Calculated properties

Au2P3 (C2/m), Se substituting for P (3-fold site), 1 in 18 by mBJ => theoretical highest occupied to lowest unoccupied eigenvalue gap 0.000 eV
orthorhombic Au1 Ni1 Sn8 (C222) by GGA-PBE => lattice parameter a 6.520 Å, unit-cell parameter b 11.64 Å, unit-cell edge length c 6.558 Å, crystal density 8.041 g/cm³, average nearest-neighbor distance ⟨dNN⟩ 2.757 Å, shortest interatomic distance d_min 2.740 Å
trigonal C1 Ge5(11-20) (P3m1), 7.5 Å slab by DFT-LDA (remark: doubtful: it includes the strain energy of another functional's geometry) => surface energy 0.81 J m-2
orthorhombic O4 Ru1 W1 (Cmmm) by PET-MAD-S 1.6 (machine-learned potential) => softest optical mode frequency at q = 0 (negative if unstable) 128.2 cm⁻¹
rhombohedral Cl1 I1 Li2(11-20) (R-3m), 6.0 Å slab by GGA-PBE => E_vac − E_VBM 5.77 eV
β-MoSi2(0001), 6.6 Å slab by GGA-PBEsol => average nearest-neighbor distance ⟨dNN⟩ 2.515 Å, slab thickness between the outermost nuclei 4.442 Å, shortest interatomic distance d_min 2.452 Å
orthorhombic Al9 Nb1 Ta2 (Fmmm), vanadium-on-tantalum substitution, 1 in every 6 substituted by GGA-PBE => energy of substitution 0.18 eV
trigonal Ga1 In1 S1 Se1 (P3m1), point defect V_Ga^0 (next to 1 Ga and 3 S), 32-atom supercell by PBE+D3(BJ) => average outward relaxation of the first-neighbor shell around the defect 0.048 Å, displacement d_max of the most displaced host atom 0.657 Å
tetragonal Nb1 O4 Ti1 (I-4m2) by GGA-PBEsol => magnetic moment per atom 0.09 μ_B/atom
hexagonal Cu1 Na2 S4 Ti1 (P-6m2), point defect Cu_S^0 (next to 3 Cu), 32-atom supercell, referenced to the pure elements by GGA-PBEsol => ΔEf 2.98 eV
trigonal Al1 Bi2 Ga1 (P3m1), point defect V_Al^0, 36-atom supercell by GGA-PBEsol => average outward relaxation of the first-neighbor shell around the defect -0.401 Å, displacement d_max of the most displaced host atom 0.451 Å
trigonal Mg1 O4 Zn3 (P3m1), point defect Y_Mg, 1 in every 4 substituted by GGA-PBE => theoretical largest eigenvalue gap in the neighborhood of the Fermi level 0.995 eV, theoretical highest occupied to lowest unoccupied eigenvalue gap 0.000 eV; vs measured: Mg1 O4 Zn3 (alloy, P63mc): band gap = 3.83 eV (film, optical absorption)
TaW2Mo3 (Cmm2), (010) surface, 4.5 Å film by EAM (force field) => surface energy 2.26 J m-2
cubic diamond (C), point defect Li_i^0, 32-atom supercell by GFN1-xTB (tight binding) => theoretical largest eigenvalue gap in the neighborhood of the Fermi level 5.794 eV, theoretical highest occupied to lowest unoccupied eigenvalue gap 0.000 eV; vs measured: undoped C (diamond, Fd-3m): band gap = 5.4 eV (0 K)
rhombohedral F4 K1 Lu1 (R-3m) by DFT-LDA => theoretical largest eigenvalue gap in the neighborhood of the Fermi level 6.051 eV, theoretical highest occupied to lowest unoccupied eigenvalue gap 6.051 eV
tetragonal C2 Ta1 Zr1 (P4/mmm), point defect Ta_Zr^0, 32-atom supercell by GGA-PBE => mean density of states in a window of roughly ±0.4 eV centred on EF 0.273 states/eV per atom